Simulation summary

Formula & Space group & System & measured & Method & Remark & Result \\
\hline
KI (potassium iodide) & Pm-3m, no. 221 & - & KI (Fm-3m): electronic permittivity 2.62; KI (cubic, Fm-3m): refractive index 1.7184 (at 405 nm) & HSE06 & - & ε_∞ 3.12; refr. index 1.77; birefringence 0.000; optical reflectivity at photon energies below E_g 0.077; α_e 7.53 Å³ per formula unit \\
SrMgGe & Pnma, no. 62 & holes & - & HSE06+SOC & - & Seebeck coefficient at 600 K and a carrier concentration of 1e+18 cm⁻³ 52 μV/K; Seebeck coefficient at 600 K and a carrier concentration of 1e+19 cm⁻³ 321 μV/K; Seebeck coefficient at 600 K and a carrier concentration of 1e+20 cm⁻³ 171 μV/K; Seebeck coefficient at 600 K and a carrier concentration of 1e+21 cm⁻³ 66 μV/K \\
Na3In(PO4)2 & C2/m & holes & - & HSE06+SOC & - & maximum power factor divided by relaxation time at room temperature with a Seebeck coefficient magnitude of at least 100 μV/K 7.2 ×10¹⁰ W/(m K² s) \\
Sr2YInS5 & Cmc21, no. 36 & - & - & r2SCAN & - & vibrational frequency with the highest IR intensity 192 1/cm; integrated molar absorption coefficient of the strongest IR band 660 km/mol; total infrared intensity 3860 km/mol; max. polar LO freq. 370 1/cm \\
B20 manganese monogermanide & - & - & - & r2SCAN & - & average on-site force constant of Mn 116 N/m; average on-site force constant of Ge 112 N/m \\
Ta12MoO33 & C2 & - & - & r2SCAN & signs depend on the cell's orientation & d14 -0.5 pC/N; d16 -0.2 pC/N; d21 -0.2 pC/N; d22 0.0 pC/N; d23 0.2 pC/N; d25 -0.1 pC/N \\
YAgSe2 & P212121, no. 19 & holes & - & r²SCAN+SOC & - & Seebeck coefficient at 600 K and a carrier concentration of 1e+18 cm⁻³ 521 μV/K; Seebeck coefficient at 600 K and a carrier concentration of 1e+19 cm⁻³ 325 μV/K; Seebeck coefficient at 600 K and a carrier concentration of 1e+20 cm⁻³ 147 μV/K; Seebeck coefficient at 600 K and a carrier concentration of 1e+21 cm⁻³ 67 μV/K \\
Nd3AgSiS7 & P63, no. 173 & - & - & r2SCAN & - & effective longitudinal optical phonon frequency 33 meV \\
YMoN3 & Ama2, no. 40 & at T = 600 K & - & r2SCAN & - & intragrain lattice thermal conductivity along a for a grain size of 100 nm 3.5 W m-1 K-1; κ_L along b in a single 100 nm grain 1.6 W m-1 K-1; c-axis lattice thermal conductivity of a single 100 nm grain 1.7 W m-1 K-1 \\
Y2HfN3 & Immm, no. 71 & - & - & PBEsol+SOC & - & SC gap 0.050 meV; London magnetic penetration depth 44 nm; SC coherence length (ξ) 2700 nm; electronic heat capacity coefficient renormalised by electron-phonon coupling 3.4 mJ/(K² mol of formula units); D(E_F) including both spins 0.18 per eV per atom; plasma frequency 5.3 eV \\
SrLa2HfO6 & R3, no. 146 & - & - & r2SCAN & - & max. phonon frequency 647 1/cm; maximum ω_LO(Γ) 639 1/cm; DOS-weighted average phonon frequency ω_av 279 1/cm; first-moment Debye temperature 535 K; largest frequency gap in the phonon band structure 39 1/cm; ZPVE 51.9 meV/atom \\
MgCoSiO4 & Pnma & at 300 K & - & r²SCAN+U & - & intragrain lattice thermal conductivity along a for a grain size of 100 nm 3.4 W m-1 K-1; κ_L along b in a single 100 nm grain 6.3 W m-1 K-1; c-axis lattice thermal conductivity of a single 100 nm grain 6.7 W m-1 K-1 \\